Simulation summary

Q: What does PBEsol+U give for spinel CdCr2S4 (Fd-3m) (spins ferromagnetic)?
A: The largest local spin magnetic moment μ_spin is 3.217 Bohr magnetons.
When CdCr2S4 (normal cubic spinel, Fd-3m) is measured, the ordered moment is 3 μB (single crystal, for Cr, 2 K, SQUID magnetometry).

Q: What does PBE+U give for Ni2TlF6 (P42/mnm)?
A: The largest local spin magnetic moment μ_spin is 1.840 Bohr magnetons.